First-principles data

## CaHfO3 (space group Cmcm), Na substituting for Ca (4-fold site), 1 in 8
r2SCAN results
substitution energy: 5.05 eV

## FeNbF6 (space group Fm-3m), neutral Fe-on-Nb antisite, 32-atom cell
LDA results
D(E) averaged from about 0.4 eV below to about 0.4 eV above E_F: 0.570 states/eV per atom
spin polarization near the Fermi level: -87.91 %
net spin magnetic moment per cell: 19 μB
maximum spin magnetic moment on a single atom: 3.873 μB

## MoWS3Se (space group P-3m1), point defect I_Se, 1 in 6
SCAN+rVV10 results
remark: doubtful: the moment doesn't fit the electron count, so bands are partly filled on this k-mesh
net spin magnetic moment per cell: 0.629 μB
maximum spin magnetic moment on a single atom: 0.148 μB

## Mo5W3 (space group Pmm2), vanadium replacing molybdenum (site 3 of 5), 1 in 20
r2SCAN results
D(E) averaged from about 0.4 eV below to about 0.4 eV above E_F: 0.505 states/eV per atom

## RuNiBaGe2 (space group I-4m2), point defect Mn_Ru, 1 in 5
r2SCAN-L results
D(E) averaged from about 0.4 eV below to about 0.4 eV above E_F: 0.458 states/eV per atom

## CaGeO3 perovskite (space group Pnma), Se substituting for O (4-fold site), 1 in 24
PBEsol results
substitution energy: 5.86 eV

## MgPb5Te3Se3 (space group P4/mmm)
HSE06 results
average volume per atom: 31.0 Å3/atom

## RhLaMgSi2 (space group I-4m2)
PBEsol results
D(E) averaged from about 0.4 eV below to about 0.4 eV above E_F: 0.489 states/eV per atom

## CuPdSr2As2 (space group P-6m2), point defect Cu_Pd^{0}, 24-atom cell
PBEsol results
D(E) averaged from about 0.4 eV below to about 0.4 eV above E_F: 0.195 states/eV per atom

## RhRu2 (space group P-3m1), (0001) face, 12.8 Å film
OFR2 results
remark: doubtful: it includes the strain energy of another functional's geometry
specific surface energy: 2.19 J m-2

## Cu4Ge2Te5Se (space group P1)
r2SCAN results
reflectivity R(λ = 589 nm): 35.80 %
real part of the complex refractive index at 589 nm: 3.215
optical extinction coefficient at a wavelength of 589 nm: 1.505
real part of the complex refractive index at 193 nm: 1.922
optical extinction coefficient at a wavelength of 193 nm: 2.114

## La2I5 (space group P2_1/m), (0 1 0) face, 8.6 Å film
PBEsol results
CBM depth below vacuum: 3.32 eV

## tetragonal WBaO4, point defect Ti_W, 1 in 8
OFR2 results
net spin magnetic moment per cell: 2.002 μB
maximum spin magnetic moment on a single atom: 0.396 μB

## perovskite NiLiH3, point defect O_H, 1 in 24
BEEF-vdW results
D(E) averaged from about 0.4 eV below to about 0.4 eV above E_F: 0.167 states/eV per atom

## VLaN2 (space group P3_121), (10-10) face, 6.4 Å film
HSE06 results
remark: doubtful
work function: 3.02 eV

## NiCo3Mn4 (space group P4/mmm)
PBEsol results
C13: 152.0 GPa
C33: 293.9 GPa
C44: 133.2 GPa
maximum spin magnetic moment on a single atom: 3.135 μB
ν_VRH: 0.284
polycrystalline longitudinal sound velocity: 6.393 km s⁻¹

## MgY2Au (space group P4/mmm), (110) surface, 10.4 Å film
mBEEF results
D(E) averaged from about 0.2 eV below to about 0.2 eV above E_F: 0.808 states/eV per atom

## Au6Pd5Cr (space group Immm), (0 0 1) face, 11.9 Å film
r2SCAN results
remark: not the ground state
specific surface energy: 1.37 J m-2

## AlCoIrMn (space group F-43m), (1 1 0) face, 10.3 Å film
LDA results
remark: doubtful: it includes the strain energy of another functional's geometry
specific surface energy: 2.64 J m-2

## Mo7TaN8 (space group Cm), point defect v_Mo^{0} (site 1 of 5), 32-atom cell
HSE06 results
D(E) averaged from about 0.4 eV below to about 0.4 eV above E_F: 0.338 states/eV per atom

## HgZnCdSSe2 (space group P1)
PET-OMat-S+D3(BJ) (machine-learned potential) results
elastic-constant Debye temperature T_D: 194.8 K

## Au4ScCa (space group P4/mmm), (1 1 0) face, 10.1 Å film
HISS results
work function: 3.70 eV

## Zr2N2O (space group C2/m), (0 0 1) face, 12.2 Å film
MACE-MPA-0+D3(BJ) (machine-learned potential) results
specific surface energy: 1.33 J m-2

## HfMg2O4 (space group C2/m)
r2SCAN results
enthalpy of formation: -3.33 eV/atom

## Au2MgCa (space group R-3m), (11-20) face, 4.7 Å film
BLYP results
work function: 2.14 eV

## IrRu5 (space group P-62m), point defect Ru_Ir^{0}, 36-atom cell
HSE06 results
D(E) averaged from about 0.4 eV below to about 0.4 eV above E_F: 0.645 states/eV per atom

## rhombohedral In2O3
r2SCAN results
average volume per atom: 12.8 Å3/atom
experiment: volume 12.61 Å³/atom (diffraction)

## LaRuIrB2 (space group I-4m2), Mn substituting for Ru, 11.1% Mn
PBEsol results
D(E) averaged from about 0.4 eV below to about 0.4 eV above E_F: 0.425 states/eV per atom

## AlW4Se8 (space group F-43m), point defect Cl_Se (4-fold site), 1 in 16
r2SCAN results
remark: doubtful: the cell's symmetry or starting geometry may have kept it from a lower structure
substitution energy: -0.07 eV

## Ga4In3P5As2 (space group R3m), point defect Si_Ga (site 3 of 4), 1 in 12
r2SCAN results
cell parameter a: 4.051 angstrom
unit cell dimension c: 69.18 angstrom
average distance from the dopant site to its 4 nearest neighbors: 2.356 angstrom
ΔV/V (per-atom volumes): 0.326 %

## Cu6PdPt5 (space group P2/m)
PBEsol results
bulk modulus B_0: 220 GPa

## Sn2Pd4MgSr (space group R-3m)
PBEsol results
remark: without LO-TO splitting
top zone-centre optical mode: 338 1/cm